Simulation summary

crystal  theory  atomic volume [A^3/atom]  measured
zircon lutetium vanadate  LDA  12  volume 12.80 Å³/atom (298 K, diffraction)